Computed values

TiVW in P3m1, #156 by PBEsol (remark: without LO-TO splitting) → highest optical phonon frequency at Γ 227 cm⁻¹
Li2CdSnSeSTe2 in Cm, #8 by PBEsol (remark: without LO-TO splitting) → highest optical phonon frequency at Γ 393 cm⁻¹
VS2 in P63mc by r2SCAN+rVV10 (remark: not the ground state; doubtful; without LO-TO splitting) → highest optical phonon frequency at Γ 453 cm⁻¹ [lab value: VS2 (P-3m1): highest zone-centre phonon 390 cm⁻¹ (powder, 5 K, far-infrared absorption in a CsI pellet)]
Nb3N2 in R-3c, #167 by MACE-MPA-0 (machine-learned potential) (remark: without LO-TO splitting) → highest optical phonon frequency at Γ 575 cm⁻¹